Calculated properties

formula; space group; system; method; remark; V/N [A^3/atom]; experimental value
Ba8LaYSe10; P4; -; r2SCAN; -; 34.1; -
full-Heusler MnFe2Si; -; +1.5% isotropic strain within the (001) plane; r2SCAN; doubtful: the run may have ended in a false, metastable or unconverged electronic or spin state; 11.0; unstrained MnFe2Si (Fm-3m): volume = 10.92 Å³/atom (diffraction)